First-principles data

compound, symmetry, system, observed, method, remark, result
Ca5MgO6, "C2/m, monoclinic", "neutral Ca-site vacancy, Ca-rich limit", -, r²SCAN+rVV10, -, E_form 9.10 eV
disilver trioxide (Ag2O3), "Fdd2, orthorhombic", -, -, DFT-r2SCAN, -, magnetic moment per atom 0.00 μB per atom
Cu2InTe3, "Cc, monoclinic", -, -, r²SCAN+rVV10, -, volume 27.8 Å³ per atom
PbPt2Te3, "P-3m1, trigonal", -, -, r²SCAN+rVV10, -, shear modulus 26 GPa; elastic modulus 68 GPa
SmBi2O4Br, "P4/mmm, tetragonal", -, -, HSEsol, -, volumetric mass density 8.62 g/cc
PrGa2Al2, I4/mmm, (110) surface, -, DFT-r2SCAN, -, workfunction 3.90 eV
Hf2SnSb3 (111) surface, "P-4m2, tetragonal", -, -, r²SCAN+rVV10, -, workfunction 4.43 eV
BaZn(CN2)2, "Pbca, orthorhombic", -, -, r²SCAN+rVV10, -, volumetric mass density 3.93 g/cc; energy relative to the most stable decomposition products -35 meV/atom; E_coh per atom 5.43 eV per atom
ordered HgGe0.5Si0.5P2, "I-4, tetragonal", -, -, DFT-r2SCAN, -, formation energy -0.07 eV per atom
tin sesquioxide (Sn2O3), "P2_1/c, monoclinic", -, -, DFT-HSE06, -, calculated bandgap 2.60 eV
SrAlGeH, "P3m1, trigonal", -, -, r²SCAN+rVV10, -, shear modulus 45 GPa; elastic modulus 106 GPa
Fe3Co (221) surface, "P4/mmm, tetragonal", -, -, RPBE, -, surface energy γ 2.35 J/m2
Ta5B6, Cmmm, -, volume 10.61 Å³/atom (diffraction), DFT-r2SCAN, -, volume 10.6 Å³ per atom
wollastonite-type calcium metagermanate, -, -, -, DFT-r2SCAN, -, magnetic moment per atom 0.00 μB per atom
Li4Ca2MgSi2N6, C2/m, -, -, "derived from HSE06, and from the study of self-trapping (r²SCAN+rVV10, with the carrier's self-interaction removed)", -, calculated bandgap minus the depth of the self-trapped hole (STH) level 3.40 eV
HgGa4As4S, "R3m, rhombohedral", -, -, DFT-HSE06, -, calculated bandgap 1.15 eV
Sc2Ni3P4, P-4m2, -, -, DFT-r2SCAN, -, volume 13.9 Å³ per atom
ZrAu2Cd, Fm-3m, (110) surface, -, DFT-r2SCAN, -, workfunction 4.24 eV
BaTh(PO4)2, "C2/c, monoclinic", -, -, DFT-r2SCAN, -, bulk elastic modulus 75 GPa
tetragonal strontium magnesium tungstate (001) surface, -, -, -, r²SCAN+rVV10, from the mean of two faces 1.6 eV apart, VBM depth below vacuum (semi-local functional) 5.61 eV; electron affinity χ from a semilocal functional 2.16 eV
ordered Mg0.8Cd0.2Se, "P3m1, trigonal", -, -, DFT-r2SCAN, -, volume 26.8 Å³ per atom
delafossite CuGaO2, R-3m, -, -, DFT-r2SCAN, -, formation energy -1.51 eV per atom
Ti2NiAl, I4/mmm, -, -, DFT-r2SCAN, -, formation energy -0.44 eV per atom
W2AlSi3, P4mm, -, -, DFT-r2SCAN, -, volumetric mass density 9.59 g/cc; energy relative to the most stable decomposition products 11 meV/atom; E_coh per atom 5.86 eV per atom; electronic DOS g(EF) 0.32 per eV per atom
La12Ni6O25, "C222, orthorhombic", -, -, DFT-r2SCAN, with most of the surface rearranged, elongation ratio of the Wulff shape 1.06; equilibrium crystal shape (ECS) flatness 1.058; Wulff-shape surface energy Σγ_hkl A_hkl/ΣA_hkl 1.13 J/m2; formation energy of a 5 nm nanoparticle -2.803 eV per atom; Wadell sphericity of the Wulff polyhedron 0.94
TiAsH, "P-6m2, hexagonal", -, -, r²SCAN+rVV10, -, shear modulus 112 GPa; elastic modulus 266 GPa
Pt6Si5 (001) surface, "P2_1/m, monoclinic", -, -, DFT-r2SCAN, -, surface energy γ 1.56 J/m2
Ba10Bi4O3, "I4/mmm, tetragonal", -, -, r²SCAN+rVV10, -, shear modulus 21 GPa; elastic modulus 53 GPa
Pt9Zn2Sb, "P4/mmm, tetragonal", interstitial P atom, -, DFT (LDA), -, interstitial phosphorus binding energy -0.58 eV; relaxation volume of one P interstitial 24.2 Å3; net spin moment change of the simulation cell after inserting one phosphorus atom 0.00 μB
La2ReO5, "I4/m, tetragonal", -, -, r²SCAN+rVV10, -, shear modulus 61 GPa; elastic modulus 162 GPa
Sr4Te3 (01-18) surface, "R-3m, rhombohedral", -, -, vdW-DF3-opt2, -, surface energy γ 0.40 J/m2
Tb5Ni2Bi, "I4/mcm, tetragonal", -, -, DFT-r2SCAN, -, volume 24.9 Å³ per atom